Simulation summary

formula, symmetry, case, method, result, experiment
AlBN2, P3m1, at 10 GPa, HLE17, calculated lowest direct bandgap 5.881 eV, -
C-type Lu2Si2O7, -, at 8 gigapascals, r2SCAN, calculated lowest direct bandgap 5.402 eV, "Lu2Si2O7 (C2/m) at ambient pressure: optical gap = 7.15 eV (10 K, exciton peak in synchrotron VUV luminescence excitation)"
BaPdO3, P63/mmc, -, PBEsol, calculated lowest direct bandgap 1.639 eV, -
Ba3SrO4, Cmmm, -, optPBE-vdW, calculated lowest direct bandgap 2.217 eV, -
w-BN, P6_3mc, -0.5% biaxial strain parallel to (11-20), non-SCC DFTB (tight binding), calculated lowest direct bandgap 8.807 eV, "BN (hexagonal (h-BN), P63/mmc): smallest direct gap = 6.4 eV (film, 300 K, photocurrent spectroscopy)"
LuNaO2, P6_3/mmc, -, PBEsol, calculated lowest direct bandgap 3.373 eV, -
MgCd2Zn4O7, Cm, -1% biaxial strain in the (001) plane, r2SCAN+SOC, calculated lowest direct bandgap 1.384 eV, -
SnPb5S2Te4, Pm, -1.2% biaxial strain parallel to (100), PBEsol, calculated lowest direct bandgap 0.206 eV, -
Cd3HgZn2Te6, P3m1, -, HISS+SOC, calculated lowest direct bandgap 1.107 eV; orientationally averaged effective hole mass (harmonic average) 0.186 m_0; Hill shear modulus 18.71 GPa; polycrystalline Young's modulus (Hill) 49.35 GPa; c11 73.29 GPa; c12 32.01 GPa, -
SnZn2GeAs4, I-4, -, HSE06, calculated lowest direct bandgap 0.824 eV; orientationally averaged effective hole mass (harmonic average) 0.109 m_0, -
zircon-type VBiO4, -, +2.25% biaxial strain parallel to (001), HISS, calculated lowest direct bandgap 4.635 eV; total energy per atom referenced to zero strain 8.280 meV atom⁻¹; average of the two in-plane principal stresses (tension taken as positive) 3.932 GPa, -
AlGaN2, P4/mmm, +3% uniaxial strain parallel to [100], AM05, calculated lowest direct bandgap 1.682 eV, -
MgCdSSe, Cm, -, optB88-vdW, calculated lowest direct bandgap 1.596 eV, -
SnLi2N2, P-3m1, -, PBEsol, calculated lowest direct bandgap 2.249 eV, -
PbZrCdO5, P-1, -, HSE06, calculated lowest direct bandgap 2.806 eV, -
Hg3Te2Cl2, I2_13, -, B3LYP, calculated lowest direct bandgap 3.301 eV, "smallest direct gap = 2.82 eV (295 K, absorption edge)"
In3GaSe3S, R3m, at 1 GPa, B3PW91, calculated lowest direct bandgap 1.482 eV, -
Ga7InSe6S2, P3m1, at 0.5 gigapascals, mTASK, calculated lowest direct bandgap 2.300 eV, -
GeSi3, Cmcm, -2.25% biaxial strain parallel to (001), evGW@r2SCAN, calculated lowest direct bandgap 0.772 eV, -
AlScN2, Pmmn, -, r2SCAN, calculated lowest direct bandgap 1.291 eV, -
AlB3N4, P-43m, "under uniaxial strain of +3% in the [111] direction, other dimensions fixed", TASK, calculated lowest direct bandgap 4.628 eV, -
Ba4PoTe3, Pm-3m, +2.4% biaxial strain parallel to (001), HSE06, calculated lowest direct bandgap 2.292 eV, -
ScInRb2S4, P2/m, at the lattice parameters of Rb2YScS4, mBEEF, calculated lowest direct bandgap 2.153 eV, -
GaInSc2N4, Cmmm, +3.6% biaxial strain parallel to (100), Hartree-Fock, calculated lowest direct bandgap 8.118 eV, -